DFT results

- LaGeSi (I4̄m2): SevenNet-l3i5 (machine-learned potential) bulk modulus B0 65 GPa
- ordered In₀.₇₅Ga₀.₂₅N (P4̄3m), point defect Zn_In, 1 in 12: PET-MAD-S 1.6 (machine-learned potential) substitution energy 1.04 eV
- Hg3AsSe3SI (P63mc), sheet, 1 layer: PET-OMat-S+D3(BJ) (machine-learned potential) cleavage energy Ecl 0.40 J m⁻²
- VB₂, (112̄0) thin film, about 8 Å thick, with Ta for the outermost V: WC electronic density of states near the Fermi level (within about 0.2 eV) 0.257 states/eV per atom
- zincblende ZnTe: PBE+D3(BJ) atomic volume 28.0 Å^3/atom; vs experiment: volume 28.08 Å³/atom (diffraction)
- CdCl2-type NiCl₂, 2D form, 1 layer: LDA+U maximum spin magnetic moment on a single atom 1.659 μB
- ordered Ge₀.₂₅Si₀.₇₅ (P3m1), point defect V_Ge× (site 4 of 4), 48-atom cell: GGA-PBE (remark: doubtful: the moment doesn't fit the electron count, so bands are partly filled on this k-mesh) total magnetic moment per cell 0.750 μB, maximum spin magnetic moment on a single atom 0.121 μB
- FePt₂Ni (Pmmm): GGA-PBEsol ΔEf -0.18 eV atom⁻¹
- SrPd2Ge2 (I4/mmm), neutral Pd vacancy, 25-atom cell: GGA-PBEsol electronic density of states near the Fermi level (within about 0.4 eV) 0.546 states/eV per atom
- Ba₂PCl (R3̄m), point defect O_Cl, 25% O: r2SCAN meta-GGA total magnetic moment per cell 1 μB, maximum spin magnetic moment on a single atom 0.243 μB
- beta-PbO (Pbcm), sheet, 1 layer: HSE03 computed energy band gap 3.51 eV; vs experiment: bulk PbO (massicot, Pbcm): band gap 2.8 eV
- PtTe2, sheet: PW91 ionization potential (IP) 4.75 eV
- TaNbAsP (Imm2), (010) surface, 3.4 Å film: GGA-PBEsol mean nearest-neighbour distance 2.439 Å, slab thickness between the outermost nuclei 4.855 Å, minimum interatomic distance 2.406 Å
- ZnO (P4₂/mnm), point defect Cu_Zn, 12.5% Cu: GGA-PBEsol computed energy of the lowest unoccupied state relative to the highest occupied state 0.000 eV
- Li₂AgAl (F4̄3m), point defect Pb_Al, 1 in 8: r2SCAN meta-GGA (remark: doubtful: it includes the strain energy of another functional's geometry) substitution energy -0.24 eV
- Ba₂S₃ (I4₁md): GGA-PBEsol atomic volume 27.6 Å^3/atom